Calculated properties

Co$_{12}$Hf$_{2}$P$_{7}$ in P$\bar{6}$, No. 174, FM; DFT (PBEsol); formation energy -0.9 eV per atom
Au$_{2}$GeO$_{2}$ in C2/c, No. 15; DFT (PBEsol); volume 16 Å³ per atom
Rh$_{3}$Ru$_{7}$ in P3m1, No. 156, +3% (10$\bar{1}$0) biaxial strain; DFT (PBEsol); density of states within about 0.2 eV of the Fermi level 1.034 states/eV per atom; energy relative to the unstrained cell 44.80 meV/atom; mean in-plane stress, positive in tension 17.11 GPa
2H-tungsten disulphide, -2.25% strain applied along the [11$\bar{2}$0] axis; r²SCAN+D3(BJ); volume 18 Å³ per atom [experiment: unstrained WS2 (P63/mmc): volume 17.68 Å³/atom (diffraction)]
Al$_{6}$CoRu$_{3}$ in P3m1, No. 156; DFT (PBEsol); lattice constant a 4.128 Å; lattice constant c 10.03 Å; density 5.879 g/cm³; mean distance to the nearest neighbour 2.471 Å; shortest distance from Ru to its first shell of neighbours 2.462 Å; longest distance from Ru to its first shell of neighbours 2.841 Å
MoSe$_{4}$W in P$\bar{6}$m2, No. 187, +1.5% (0001) biaxial strain; GFN1-xTB (tight binding); volume 20 Å³ per atom
AsGa$_{3}$InSb$_{3}$ in Cm, No. 8; DFT (r2SCAN) (remark: doubtful: it includes the strain energy of another functional's geometry); formation energy -0.3 eV per atom
AgGeMnNi in F$\bar{4}$3m, No. 216; DFT (PBEsol); formation energy 0.1 eV per atom
K2Sb2ZrS6 in P-3; MACE-MPA-0 (machine-learned potential); elastic constant C44 8.00 GPa
CuAu-type InMg, +1% (110) biaxial strain; PET-OMat-S (machine-learned potential) (remark: doubtful: it relaxed to a cell whose proportions differ from the given one's by over 8%); volume 24 Å³ per atom [experiment: unstrained InMg (P4/mmm): volume 23.03 Å³/atom (diffraction)]
MnPbSTe in R3m; MACE-MPA-0 (machine-learned potential) (remark: not the ground state; doubtful: it relaxed to a cell whose proportions differ from the given one's by over 8%); shear modulus (Hill average) 15.05 GPa; Young's modulus (Hill average) 40.82 GPa; elastic constant C11 64.33 GPa; elastic constant C12 25.42 GPa; elastic constant C13 50.76 GPa; elastic constant C33 78.41 GPa
phosphorus pentachloride in P2$_{1}$/c, No. 14; PBE+D3(BJ); theoretical smallest direct gap 2.403 eV
alpha-tungsten diphosphide, at a pressure of 4.5 GPa; PET-OMat-S (machine-learned potential); volume 15 Å³ per atom [experiment: WP2 (C2/m) at ambient pressure: volume 14.60 Å³/atom (diffraction)]
LaTi2TaO8 in I-4m2; MACE-MPA-0 (machine-learned potential); elastic constant C44 0.49 GPa
magnesia in Pm$\bar{3}$n, No. 223; DFT (LDA); energy relative to the rocksalt structure 232.7 meV/atom
ZnCNi3 in Pm-3m, +2% biaxial strain in the (001) plane; DFT (PBE); density of states within about 0.2 eV of the Fermi level 0.832 states/eV per atom; energy relative to the unstrained cell 8.929 meV/atom
Bi$_{2}$GeTe$_{4}$, 2D sheet; hybrid DFT (HSE06); electron affinity 4.1 eV
Ba$_{2}$CoSi$_{3}$ in Fddd, No. 70; DFT (PBE); net magnetic moment 0.0 μB per atom
cubic argentous oxide in Pn$\bar{3}$m, No. 224; DFT (PBE); lowest optical phonon at the zone centre (negative if imaginary) 44.76 cm⁻¹
emplectite BiCuS$_{2}$, +3.6% (001) biaxial strain; PET-OMat-S (machine-learned potential); volume 23 Å³ per atom [experiment: unstrained BiCuS2 (Pnma): volume 21.81 Å³/atom (diffraction)]
Ge$_{2}$InSbTe$_{5}$ in P3m1, No. 156; DFT (LDA); volume 27 Å³ per atom
SnSi3 in P-4m2, +2.25% uniaxial strain along [110]; PET-OMat-S (machine-learned potential) (remark: without LO-TO splitting); highest zone-center phonon frequency 439 cm⁻¹
NbZrV2Si4 in Pmm2, at 4 GPa; DFT (r2SCAN); density of states within about 0.2 eV of the Fermi level 0.609 states/eV per atom
CNTaW in P3m1, No. 156; DFT (PBEsol) (remark: without LO-TO splitting); highest zone-center phonon frequency 726 cm⁻¹